Computed values

We ran r2SCAN on BaSn2O5 in #15 and found that its mean atomic volume is 16 Å^3/atom. When ordered LiBa3.5Sr0.5MnWTeO12 in #160 is calculated with r²SCAN+U, the mean atomic volume is 14 Å^3/atom. When MgNb in Cmme is calculated with r2SCAN, the mean atomic volume is 20 Å^3/atom. When BaTi2PdAs4 in #2 is calculated with r2SCAN, the mean atomic volume is 22 Å^3/atom. When In2SnO4 in #139 is calculated with r²SCAN+rVV10, the mean atomic volume is 15 Å^3/atom. When ZnMo2O7 in #15 is calculated with r2SCAN, the mean atomic volume is 12 Å^3/atom. When Ag2ZnSnS3 in I-42m is calculated with r²SCAN+rVV10, the mean atomic volume is 21 Å^3/atom. We ran r2SCAN on SrInO2(NO2) in P4bm and found that its mean atomic volume is 15 Å^3/atom. When Li8Mn3Si4O15 in C2 is calculated with r²SCAN+U, the mean atomic volume is 10 Å^3/atom. When PtAl4Ge5 in #12 is calculated with r2SCAN, the mean atomic volume is 21 Å^3/atom. We ran r2SCAN on LaYIrO5 in #12 and found that its mean atomic volume is 15 Å^3/atom. When PbGeO4 in P2/c is calculated with r2SCAN, the mean atomic volume is 11 Å^3/atom. Measurements on TaBO4 (I41/amd) find a volume of 8.82 Å³/atom (diffraction). We ran HSE06 on behierite (TaBO4) and found that its mean atomic volume is 9 Å^3/atom. We ran r2SCAN on Nb7Ge in #53 and found that its mean atomic volume is 18 Å^3/atom. When Li2V(PO4)F2 in #14 is calculated with r²SCAN+U, the mean atomic volume is 11 Å^3/atom. When LaHfFe2 in #10 is calculated with r2SCAN, the mean atomic volume is 20 Å^3/atom.